Simulation summary

## Ag2GeS3 in Cc
hybrid DFT (HSE06) results
calculated E_gap: 2.05 eV
measured: Ag2GeS3 (Cmc21): band gap = 2.04 eV (powder, UV-vis diffuse reflectance)

## α-BaCaAlF7
hybrid DFT (HSE06) results
calculated E_gap: 9.50 eV

## ordered Hg0.75Cd0.25S in I-42m
hybrid DFT (HSE06) results
calculated E_gap: 0.82 eV

## barium lanthanum copper telluride BaLaCuTe3 in Pnma
hybrid DFT (HSE06) results
calculated E_gap: 1.42 eV

## Au(SO2)(AsF6) in P21/c
hybrid DFT (HSE06) results
calculated E_gap: 2.82 eV

## calcium gallium zirconium oxide Ca23GaZr4O32 in Cm
r²SCAN0 results
calculated E_gap: 2.78 eV

## Ruddlesden–Popper Sr4Ti3O10
r²SCAN+rVV10 results
calculated E_gap: 2.27 eV
measured: Sr4Ti3O10 (I4/mmm): band gap = 3.39 eV (film, 49.3 nm, in the basal plane, ellipsometry and reflectivity)

## Ba2ZnAs2 in Ibam
hybrid DFT (HSE06) results
calculated E_gap: 1.17 eV

## Hf-Fe-Co-Ga compound HfFe3Co8Ga4 in R-3m
DFT (r2SCAN) results
calculated E_gap: 0.00 eV

## calcium silver gallium telluride Ca2AgGaTe4 in I-42m
hybrid DFT (HSE06) results
calculated E_gap: 2.15 eV

## Sc3Ir4Zn in P4/mmm
DFT (r2SCAN) results
calculated E_gap: 0.00 eV

## La16Pd31PtB32C16 in I-42m
DFT (r2SCAN) results
calculated E_gap: 0.00 eV

## wurtzite-kesterite Ag2ZnSiS4
DD-r²SCANH with spin-orbit coupling results
calculated E_gap: 3.38 eV
measured: optical gap = 3.28 eV

## ordered GeTe0.5Se0.5 in R-3m
hybrid DFT (HSE06) results
calculated E_gap: 0.53 eV

## wurtz-stannite Cu2MnSiSe4
hybrid DFT (HSE06) results
calculated E_gap: 2.14 eV

## strontium tantalum oxide Sr3Ta2O8 in C2/c
an optimally tuned hybrid with spin-orbit coupling results
calculated E_gap: 6.61 eV

## magnesium zinc molybdenum telluride Mg24Zn7MoTe32 in P-42m
hybrid DFT (HSE06) results
calculated E_gap: 1.18 eV

## barium lanthanum oxide BaLa2O4 in Fd-3m
hybrid DFT (HSE06) results
calculated E_gap: 4.87 eV

## CuVP2Se6 in P1
r²SCAN+rVV10 results
calculated E_gap: 0.59 eV

## Cu2CdGeTe3S in Cm
hybrid DFT (HSE06) results
calculated E_gap: 0.84 eV

## lithium tin selenide Li2Sn2Se3 in P21/c
hybrid DFT (HSE06) results
calculated E_gap: 1.06 eV

## calcium nitride Ca3N2 in C2/m
hybrid DFT (HSE06) results
calculated E_gap: 2.47 eV
measured: Ca3N2 (α, anti-bixbyite, Ia-3): band gap = 1.55 eV

## palladium aluminum ruthenium oxide PdAl7Ru8O32 in P-1
hybrid DFT (HSE06) results
calculated E_gap: 0.12 eV

## HgGa4As4S in R3m
DD-RSH-CAM with spin-orbit coupling results
calculated E_gap: 1.11 eV